Compound; Symmetry; Case; observed; Functional; Remark; Result
wurtzite ZnS; P6₃mc; geometry optimized with r2SCAN; band gap 3.91 eV (2H, 2 K, gap at Gamma); G0W0@HSE06; -; calculated lowest direct bandgap 4.03 eV
La5Ge3; P63/mcm; -; -; HSE06; -; formation enthalpy -0.8 eV/atom
thallium copper tin sulfide (Tl₂Cu₂SnS₄); Ibam; -; -; B3LYP; -; formation enthalpy -0.4 eV/atom
LiH; Fm-3m; -; formation enthalpy -90.5 kJ/mol, or -0.469 eV/atom (298.15 K); r2SCAN; -; formation enthalpy -0.5 eV/atom
L12 PdAu₃; Pm-3m; -; -; AM05; -; volume per atom 16 Å^3/atom
D023 HfAl₃; -; -; -; optB86b-vdW; -; volume per atom 17 Å^3/atom
cubic Laves phase LaAl2; Fd-3m; -; -; vdW-DF-cx; -; volume per atom 22 Å^3/atom
orthorhombic I; Cmce; on the r2SCAN+rVV10 structure; band gap 1.3 eV; G0W0@HSE06; -; calculated lowest direct bandgap 2.55 eV
MgGa2S4; C2/c; -; volume 20.81 Å³/atom (diffraction); PBEsol; -; volume per atom 21 Å^3/atom
spinel ZnCo₂O₄; -; lattice parameters and atomic positions from r2SCAN+U; ZnCo2O4 (Fd-3m): optical gap 2.26 eV (film, optical transmission); LAK; -; calculated E_gap 2.1 eV
post-perovskite CaIrO₃; -; -; -; r²SCAN+D4; -; formation enthalpy -1.9 eV/atom
indium sulfide (In₆S₇); P2₁/m; geometry optimized with r2SCAN; band gap 0.93 eV (optical band-edge spectroscopy); DD-r²SCANH with spin-orbit coupling; -; calculated lowest direct bandgap 0.95 eV
niobium selenide (NbSe₃); P2₁/m; -; -; r²SCANh; -; formation enthalpy -0.8 eV/atom
CaI2; P-3m1; -; a = 4.48, c = 6.96 Å (diffraction); LDA; -; "lattice parameter along the a axis 4.350 angstrom; c 6.761 angstrom"
indium nitride (InN); -; -; volume 15.39 Å³/atom (diffraction); r²SCANh; -; volume per atom 15 Å^3/atom
β-K₂CrO₄; -; -; formation enthalpy -1404 kJ/mol (298 K); revPBE; it relaxed far from the starting structure; formation enthalpy -2.0 eV/atom
MnPS₃; C2/m; -; band gap 3.0 eV (monoclinic); MS2; -; calculated lowest direct bandgap 1.98 eV
Cu2CdSiS4; Pmn21; -; band gap 2.45 eV (orthorhombic); rev-vdW-DF2; -; calculated lowest direct bandgap 0.98 eV
rutile IrO₂; -; -; a = 4.49, c = 3.14 Å (rutile); r²SCAN0; -; "lattice parameter along the a axis 4.469 angstrom; c 3.140 angstrom"
erbium cadmium sulfide (Er₂CdS₄); Fd-3m; -; volume 24.42 Å³/atom (diffraction); HSE06; -; volume per atom 25 Å^3/atom
C14 YOs₂; -; -; -; vdW-DF3-opt2; -; site-resolved spin magnetic moment of Os 0.00 Bohr magnetons
monoclinic CuF2; P21/c; -; ordered moment 0.75 μB (monoclinic distorted rutile, for Cu, neutron powder diffraction); PBE; -; site-resolved spin magnetic moment of Cu 0.62 Bohr magnetons
cubic Hf3N4; I-43d; -; a = 6.701 Å (diffraction); revPBE+D3; -; lattice parameter along the a axis 6.667 angstrom
bismuth manganese telluride (Bi₂MnTe₄); R-3m; -; -; r²SCAN+D3; "D3 may have made this false; in its own antiferromagnetic order"; magnetization M 0.0 Bohr magnetons per atom